Simulation summary

NiAgCu2 [P2/m, no. 10] | DFT (PBEsol) | wavenumber of the lowest-lying optical phonon at the Brillouin zone centre (negative if imaginary): 82.39 cm⁻¹ | electron-phonon interaction constant lambda: 0.105 | electron mean free path at 300 K: 27.15 nm
Sr6Cu2AuBi3 [Immm], on the lattice of Ca6Cu2AuBi3 | PET-MAD-S 1.6 (machine-learned potential) | wavenumber of the lowest-lying optical phonon at the Brillouin zone centre (negative if imaginary): 35.52 cm⁻¹
Ti3MoCuNi [I4/mmm, no. 139], (110)-plane biaxial strain: +2% | EAM (force field) (remark: doubtful: it relaxed to a cell whose proportions differ from the given one's by over 8%) | wavenumber of the lowest-lying optical phonon at the Brillouin zone centre (negative if imaginary): 73.17 cm⁻¹
ScIrCoIn [F-43m] | GAM | wavenumber of the lowest-lying optical phonon at the Brillouin zone centre (negative if imaginary): 164.1 cm⁻¹
Ti2CuSn [P4/mmm] | PET-OMat-S (machine-learned potential) | wavenumber of the lowest-lying optical phonon at the Brillouin zone centre (negative if imaginary): 124.5 cm⁻¹
BeHg3S4 [I-42m, no. 121] | DFT (r2SCAN) | wavenumber of the lowest-lying optical phonon at the Brillouin zone centre (negative if imaginary): 27.52 cm⁻¹
Ir3Zn [I4/mmm, no. 139] | hybrid DFT (HSE06) | wavenumber of the lowest-lying optical phonon at the Brillouin zone centre (negative if imaginary): 141.8 cm⁻¹
InS [R-3m], +1.5% shear strain between [11-20] and [0001] | rVV10 | wavenumber of the lowest-lying optical phonon at the Brillouin zone centre (negative if imaginary): 44.71 cm⁻¹
RbKNaAs [P6_3mc, no. 186], constrained to the RbKNaSb lattice | DFT (r2SCAN) | wavenumber of the lowest-lying optical phonon at the Brillouin zone centre (negative if imaginary): 41.43 cm⁻¹
TiVN [P4/nmm, no. 129] | PET-OMat-S (machine-learned potential) | wavenumber of the lowest-lying optical phonon at the Brillouin zone centre (negative if imaginary): 183.9 cm⁻¹
ScSeF [C2/m, no. 12], constrained to the InSeF lattice | r2SCAN+D3(BJ) | wavenumber of the lowest-lying optical phonon at the Brillouin zone centre (negative if imaginary): 76.17 cm⁻¹
ZrHfGe2Sb2 [P4mm, no. 99] | DFT (PBEsol) | wavenumber of the lowest-lying optical phonon at the Brillouin zone centre (negative if imaginary): 96.42 cm⁻¹ | ρab (phonon-limited, 300 K): 14.57 uOhm cm | e-ph resistivity at 300 K (I ∥ c): 57.74 uOhm cm | electron-phonon interaction constant lambda: 0.314 | electron mean free path at 300 K: 10.18 nm
ZrPd [Cmcm, no. 63] | PET-OMAD-S (machine-learned potential) | wavenumber of the lowest-lying optical phonon at the Brillouin zone centre (negative if imaginary): 103.8 cm⁻¹
BaMg2Zn [R3m, no. 160] | DFT (PBEsol) | wavenumber of the lowest-lying optical phonon at the Brillouin zone centre (negative if imaginary): 67.94 cm⁻¹ | ρab (phonon-limited, 300 K): 48.71 uOhm cm | e-ph resistivity at 300 K (I ∥ c): 155.4 uOhm cm | electron-phonon interaction constant lambda: 0.726 | electron mean free path at 300 K: 3.441 nm
Ga5As4Sb [I-4m2, no. 119] | DFT (PBEsol) | wavenumber of the lowest-lying optical phonon at the Brillouin zone centre (negative if imaginary): 48.43 cm⁻¹
wurtzite GaN [P63mc], +2% biaxial strain in the (10-10) plane | Tersoff (force field) | wavenumber of the lowest-lying optical phonon at the Brillouin zone centre (negative if imaginary): 154.6 cm⁻¹
CdSnP2 chalcopyrite, shear strain of +4.5% between the [110] and [001] directions | hybrid DFT (HSE06) | wavenumber of the lowest-lying optical phonon at the Brillouin zone centre (negative if imaginary): 62.13 cm⁻¹
CuS [P6_3mc, no. 186], (0001)-plane biaxial strain: +1.2% | DFT (r2SCAN) | wavenumber of the lowest-lying optical phonon at the Brillouin zone centre (negative if imaginary): 23.40 cm⁻¹
CsZnAs [C2/m, no. 12], P = 1 GPa | DFT (PBEsol) | wavenumber of the lowest-lying optical phonon at the Brillouin zone centre (negative if imaginary): 38.14 cm⁻¹
γ-TeO2, shear strain of +4.5% between the [010] and [001] directions | N12 | wavenumber of the lowest-lying optical phonon at the Brillouin zone centre (negative if imaginary): 57.21 cm⁻¹ | mean clamped-ion dielectric constant: 4.719 | n_avg (long-wavelength limit, mean over directions): 2.172; vs observed: unstrained TeO2 (P41212): refractive index 2.35; unstrained TeO2 (alpha, tetragonal paratellurite, P41212): electronic permittivity 5.38 (single crystal, along c, 300 K, FT-IR reflectance)
W3Zn2CdIn6 [Fmmm, no. 69] | PET-OMAD-S (machine-learned potential) | wavenumber of the lowest-lying optical phonon at the Brillouin zone centre (negative if imaginary): 52.93 cm⁻¹
TlHGeF6 [P1, no. 1] | SevenNet-0 (machine-learned potential) | wavenumber of the lowest-lying optical phonon at the Brillouin zone centre (negative if imaginary): 41.37 cm⁻¹
BaIrGe [P4/nmm, no. 129], +3% equibiaxial strain in (001), other strain components zero | DFT (r2SCAN) | wavenumber of the lowest-lying optical phonon at the Brillouin zone centre (negative if imaginary): 62.96 cm⁻¹
LiMg2NS [P4/mmm] | DFT (PBEsol) | wavenumber of the lowest-lying optical phonon at the Brillouin zone centre (negative if imaginary): 88.14 cm⁻¹ | threshold energy for strong absorption (10 per micrometer): 3.150 eV | R(589 nm): 22.68 % | real refractive index (589 nm): 2.818 | k (589 nm): 0.009 | real refractive index (193 nm): 2.321
Ag2ZnGeS4 [Pc, no. 7] | DFT (r2SCAN) | wavenumber of the lowest-lying optical phonon at the Brillouin zone centre (negative if imaginary): 34.34 cm⁻¹ | mean clamped-ion dielectric constant: 6.318 | n_avg (long-wavelength limit, mean over directions): 2.514
Rb2Au2Se3S [Amm2] | PET-OMat-S (machine-learned potential) | wavenumber of the lowest-lying optical phonon at the Brillouin zone centre (negative if imaginary): 16.43 cm⁻¹
Ge2Sn5Si [Cmm2, no. 35], +3% equibiaxial strain in (001), other strain components zero | SevenNet-0 (machine-learned potential) | wavenumber of the lowest-lying optical phonon at the Brillouin zone centre (negative if imaginary): 33.00 cm⁻¹
SrIrCoSi2 [I-4m2, no. 119] | DFT (PBEsol) | wavenumber of the lowest-lying optical phonon at the Brillouin zone centre (negative if imaginary): 141.5 cm⁻¹ | ρab (phonon-limited, 300 K): 22.84 uOhm cm | e-ph resistivity at 300 K (I ∥ c): 12.01 uOhm cm | electron-phonon interaction constant lambda: 0.226 | electron mean free path at 300 K: 11.76 nm
Hg3ZnSe4 [Amm2], at 2 GPa | PET-OMat-S (machine-learned potential) | wavenumber of the lowest-lying optical phonon at the Brillouin zone centre (negative if imaginary): 15.00 cm⁻¹
ScGaO3 [R32, no. 155] | PET-MAD-S 1.6 (machine-learned potential) | wavenumber of the lowest-lying optical phonon at the Brillouin zone centre (negative if imaginary): 181.3 cm⁻¹ | average κL at 300 K: 7.958 W m-1 K-1 | basal-plane (⊥ c) lattice thermal conductivity at T = 300 K: 8.037 W m-1 K-1 | lattice thermal conductivity in the c direction at 300 K: 7.800 W m-1 K-1 | direction-averaged lattice contribution to the thermal conductivity at 300 K with every element isotopically pure: 7.984 W m-1 K-1
NaLiSrBr4 [Cm, no. 8], P = 4 GPa | PET-OMAD-S (machine-learned potential) | wavenumber of the lowest-lying optical phonon at the Brillouin zone centre (negative if imaginary): 46.01 cm⁻¹
Hf2MnPd [Fm-3m, no. 225] | hybrid DFT (HSE06) | wavenumber of the lowest-lying optical phonon at the Brillouin zone centre (negative if imaginary): 146.3 cm⁻¹